Calculations on SrMg2Y in Fm-3m with r²SCAN (remark: doubtful: two programs disagree under PBEsol) yield an electron-phonon coupling constant λ of 0.382.
Calculations on the bismuth tungsten oxide Bi2WO6 in No. 41 (uniaxial strain ε = -1.5% along [010]) with r²SCAN+SOC yield a volume of 13.9 Å³ per atom. Measurements on unstrained Bi2WO6 (Pca21) find a volume of 13.53 Å³/atom (296 K, diffraction).
With GGA-PBEsol, we obtain for Ti2V3Cr in R-3m a density of states within about 0.2 eV of the Fermi level of 1.633 states/eV per atom, a shear modulus (Hill average) of 37.10 GPa, a Young's modulus (Hill average) of 103.8 GPa, an elastic constant C11 of 225.3 GPa, an elastic constant C12 of 142.0 GPa and an elastic constant C13 of 143.2 GPa.
With PBEsol+DMFT, we obtain for the ruthenium silicide Ru2Si in No. 225 a largest lasting moment of a d shell in the paramagnet of 0.193 μB, a largest instantaneous moment of a d shell of 1.510 μB and a mass enhancement of the quasiparticles of 1.270.